How well do first-principles methods describe NaNpO2(OH)2 (P212121)?

Volume
- measured: 11.45 Å³/atom (298 K, diffraction)
- calculated, r2SCAN meta-GGA: 11.22 Å³/atom
- calculated, r²SCAN+U: 11.25 Å³/atom